Calculated properties

Crystal & Space group & Case & Theory & Result & observed \\
\hline
Co2AsO3(AsO4) & P1 & - & r²SCAN+U & volume per atom 12 Å³ per atom & Co2AsO3(AsO4) (P-1): volume 11.81 Å³/atom (295 K, diffraction) \\
ZrRbCsF6 & F-43m, no. 216 & - & DFT-HSE06 & calculated energy gap 9.4 eV & - \\
Al4Pt15Np & P3m1, no. 156 & - & DFT-r2SCAN & volume per atom 15 Å³ per atom & - \\
K2NiF4-type ZnRb2F4 & - & - & DFT-PBE & magnetic moment 0.0 μB/atom & - \\
KCoF4 & Pmm2 & - & DFT-HSE06 & formation enthalpy -2.5 eV per atom & - \\
FeSrO4 & I4_1/a, no. 88 & - & r²SCAN+U+rVV10 & ρ 4.24 g/cm3; formation energy ΔEcp relative to the most competing phases 245 meV atom⁻¹ & - \\
NaBF4 & P6_222, no. 180 & - & DFT-r2SCAN & ρ 2.23 g/cm3; formation energy ΔEcp relative to the most competing phases 10 meV atom⁻¹; E_coh per atom 4.97 eV per atom & NaBF4 (orthorhombic, Cmcm): density 2.47 g/cm³ \\
V2CP MAX phase & - & no spin & DFT-r2SCAN & ρ 5.46 g/cm3; E_coh per atom 5.87 eV per atom; density of states at the Fermi level 0.41 per eV per atom & V2CP (P63/mmc): density 5.38 g/cm³ (theoretical density from lattice parameters) \\
VO2 & I4/m & - & r²SCAN+U & formation enthalpy -2.5 eV per atom & VO2 (α): formation enthalpy -714.1 kJ/mol (298 K) \\
Al3Pt8Lu3 & Immm, no. 71 & - & a learned potential, which relaxed it where DFT didn't & volume after relaxation with a machine-learning potential only 17.33 Å³ per atom; ΔEf (MLIP-only relaxation) -0.965 eV per atom; ΔE_hull from MLFF-only structural relaxation 217 meV atom⁻¹ & - \\
Cu3O4 & P2_1/c, no. 14 & - & DFT-PBE & magnetic moment 0.1 μB/atom & - \\
K3CrF6 & P21/c & - & r²SCAN+U & ρ 2.90 g/cm3; formation energy ΔEcp relative to the most competing phases -45 meV atom⁻¹ & - \\